Computed values

Calculations on Be (beryllium) in P6₃/mmc, #194 with r2SCANh (remark: the same as without the splitting, since it has no polar mode) yield a highest Γ-point phonon frequency including LO-TO splitting of 720 cm^-1. Calculations on D022 Pd₃Ta with SCAN yield a lattice parameter a of 3.879 angstrom and a c-axis lattice parameter of 7.949 angstrom. In the lab, it shows a = 3.88, c = 7.978 Å (D022). With BLYP, we obtain for NaI (sodium iodide) in Fm-3m, #225 a C33 of 22.6 GPa, a C44 of 7.3 GPa and a C66 of 7.3 GPa. Experimentally, it has a C44 of 7.37 GPa (single crystal, 293 K, ultrasonic). Calculations on PbBrF (lead bromofluoride) in P4/nmm, #129 with rVV10 yield a calculated Eg^dir of 2.44 eV. Calculations on CaV₂O₆ (calcium metavanadate) in C2/m, #12 with r2SCANh yield a static relative permittivity of 10.7. Experiment gives it a static permittivity of 10.2 (ceramic, microwave frequency). With RPBE, we obtain for joegoldsteinite (manganese thiochromite) a spin contribution to the Mn magnetic moment of 4.04 Bohr magnetons and a spin contribution to the Cr magnetic moment of 2.75 Bohr magnetons. Measurements on it find an ordered moment of 4.7 μB (powder, for Mn, 4.2 K, neutron diffraction) and an ordered moment of 3 μB (powder, for Cr, 4.2 K, neutron diffraction). Calculations on CsLaO₁₂P₄ in P2₁, #4 with rev-vdW-DF2 yield a calculated energy gap of 5.11 eV. Calculations on gamma-Si3N4 in Fd-3m with LAK yield a longitudinal sound speed cl of 13.1 km/s, a speed of sound (shear) of 8.31 km/s and a Debye temperature θD of 1330 K. When it is measured, the longitudinal speed of sound is 12.55 km/s (cubic spinel (gamma), ceramic, Brillouin scattering) and the transverse speed of sound is 7.84 km/s (cubic spinel (gamma), ceramic, Brillouin scattering). When Si3N4 (phase not stated) is measured, the Debye temperature is 1248 K.